Computed values

Hf5Nb3N8 (P2/m) | PET-OMAD-S (machine-learned potential) | Voigt–Reuss–Hill shear modulus 145.7 GPa | Young's modulus E in the Hill approximation 369.5 GPa | isotropic Poisson ratio (VRH) 0.268 | longitudinal wave speed cL in a polycrystal 6.186 km s⁻¹ | polycrystalline shear wave velocity 3.483 km s⁻¹ | Debye temperature (elastic) 517.3 K
cubic Cl4Sn (P-43m) | rev-vdW-DF2 | Voigt–Reuss–Hill shear modulus 4.36 GPa | Young's modulus E in the Hill approximation 10.64 GPa | C11 10.78 GPa | C12 4.07 GPa | C44 5.21 GPa
monoclinic Ni3Sb2Sn2 (Cm) | MACE-MPA-0 (machine-learned potential) | Voigt–Reuss–Hill shear modulus 43.40 GPa | Young's modulus E in the Hill approximation 113.1 GPa | isotropic Poisson ratio (VRH) 0.303 | longitudinal wave speed cL in a polycrystal 4.279 km s⁻¹ | polycrystalline shear wave velocity 2.275 km s⁻¹ | Debye temperature (elastic) 285.7 K
hexagonal GaLaZn (P-6m2) | SevenNet-0 (machine-learned potential) | Voigt–Reuss–Hill shear modulus 10.37 GPa | Young's modulus E in the Hill approximation 29.20 GPa | C11 87.36 GPa | C12 64.45 GPa | C13 48.06 GPa | C33 45.31 GPa
tetragonal Co2Ni (P4/nmm) | MACE-MPA-0 (machine-learned potential) | Voigt–Reuss–Hill shear modulus 102.0 GPa | Young's modulus E in the Hill approximation 263.2 GPa | isotropic Poisson ratio (VRH) 0.290 | longitudinal wave speed cL in a polycrystal 6.208 km s⁻¹ | polycrystalline shear wave velocity 3.376 km s⁻¹ | Debye temperature (elastic) 505.4 K
hexagonal AlGaIn2S6 (P-6m2) | DFT-PBE | Voigt–Reuss–Hill shear modulus 29.09 GPa | Young's modulus E in the Hill approximation 77.18 GPa | C11 107.9 GPa | C12 72.81 GPa | C13 42.47 GPa
trigonal AuGa2 (P-3m1) | PET-OMat-S (machine-learned potential) | Voigt–Reuss–Hill shear modulus 22.10 GPa | Young's modulus E in the Hill approximation 59.48 GPa | C11 78.22 GPa | C12 46.15 GPa | C13 54.47 GPa | C33 134.8 GPa
cubic PbTe (Fm-3m), external pressure of 4 GPa | DFT-PBEsol | Voigt–Reuss–Hill shear modulus 32.15 GPa | Young's modulus E in the Hill approximation 82.30 GPa | C11 174.4 GPa | C12 6.26 GPa | C44 14.66 GPa; vs observed: PbTe (Fm-3m) at ambient pressure: Young's modulus = 56.9 GPa, C44 = 13 GPa (302 K, ultrasonic pulse-echo); PbTe (altaite, Fm-3m) at ambient pressure: C11 = 107.2 GPa (298 K), C12 = 7.64 GPa (298 K); PbTe (cubic, Fm-3m) at ambient pressure: shear modulus = 22 GPa (polycrystal, 293 K, isotropic average from single-crystal data)
tetragonal BaHfO6SnSr (P4/nmm) | MACE-MPA-0 (machine-learned potential) | Voigt–Reuss–Hill shear modulus 90.68 GPa | Young's modulus E in the Hill approximation 225.8 GPa | maximum zone-centre phonon frequency ω_max of the modelled cell 788.5 cm⁻¹ | E − E(F-43m ordering) 17.35 meV atom⁻¹
monoclinic Br2Mn (C2/m) | rVV10 | Voigt–Reuss–Hill shear modulus 10.70 GPa | Young's modulus E in the Hill approximation 27.91 GPa | largest local spin magnetic moment μ_spin 4.382 μ_B | isotropic Poisson ratio (VRH) 0.304; vs observed: Br2Mn (trigonal, P-3m1): ordered moment = 5 μB (for Mn, 1.35 K)
NiAs-type MoN | MACE-MPA-0 (machine-learned potential) | Voigt–Reuss–Hill shear modulus 60.21 GPa | Young's modulus E in the Hill approximation 171.1 GPa | C11 470.8 GPa | C12 355.4 GPa | C13 282.4 GPa | C33 458.6 GPa; vs observed: MoN (P63mc): shear modulus = 190 GPa (ultrasonic sound velocities)
trigonal SSe2TeZn4 (P3m1) | MACE-MPA-0 (machine-learned potential) | Voigt–Reuss–Hill shear modulus 22.67 GPa | Young's modulus E in the Hill approximation 59.60 GPa | C11 83.87 GPa | C12 41.07 GPa | C13 31.16 GPa | C33 107.7 GPa